Simulation summary

At the r²SCAN level, C30H38O6 in P-1 shows a r2SCAN gap without the coupling of 2.01 eV. According to r²SCAN, X1-Er$_2$SiO$_5$ has an electron mass (at 24° from [101]) of 0.53 m_e, an electron mass (at 6° from [10−1]) of 0.61 m_e and an electron mass (along b) of 0.66 m_e. At the r²SCAN level, CaPdGa$_5$ in P4/mmm, tetragonal shows a states at the Fermi level per eV per atom of its element (Ca 3d) of 0.24, a states at the Fermi level per eV per atom of its element (Pd 4d) of 0.16, a states at the Fermi level per eV per atom of its element (Ga 4s) of 0.072 and a states at the Fermi level per eV per atom of its element (Ga 4p) of 0.25. According to r²SCAN, V$_6$MnRu$_5$ in Immm, orthorhombic has a site moments (Mn) of -2.24 μB. According to r2SCAN+rVV10, GdYCBr$_2$ in P3m1, trigonal has an effective density of valence states at 300 K of 1.2e+20 per cm³, a distance to the next valence band of its spin of 0.00 eV and a distance to the valence top of the other spin of 0.11 eV. According to r2SCAN+rVV10, C2H2CaO4 in P43212 has an electron mass (in the ab plane) of 3.1 m_e and an electron mass (along c) of 3.8 m_e. At the r²SCAN level, Y$_6$Cu$_5$Zn in Cmmm, orthorhombic shows a states at the Fermi level of 0.52 per eV per atom. At the r²SCAN level, ferroelectric LiNbO$_3$ in R3c, rhombohedral shows a volume of 11 Å³/atom. In the lab, it shows a volume of 10.55 Å³/atom (diffraction). At the r²SCAN level, CaYNi$_4$ in F$\bar{4}$3m, cubic (remark: metallic, and in good metals electrons carry most of the heat) shows a bulk over shear modulus of 2.62, a longitudinal sound speed of 5.09 km/s, a transverse sound speed of 2.56 km/s, a mean sound speed of 2.87 km/s, a Debye temperature of 346 K and a minimum lattice thermal conductivity of 0.93 W/(m K). At the r2SCAN+rVV10 level, Dy$_5$CoSb$_2$ in Pnma, orthorhombic shows a states at the Fermi level per eV per atom of its element (Dy 5d) of 0.49, a states at the Fermi level per eV per atom of its element (Co 3d) of 0.25, a states at the Fermi level per eV per atom of its element (Sb 5s) of 0.004 and a states at the Fermi level per eV per atom of its element (Sb 5p) of 0.058. According to r²SCAN, CoAuS2 in P63/mmc has a nearest neighbours (Co–S) of 2.25 Å and a nearest neighbours (Au–S) of 2.31 Å. At the r²SCAN level, NbNi$_6$Al in P$\bar{6}$m2, hexagonal shows a bulk modulus of 218 GPa.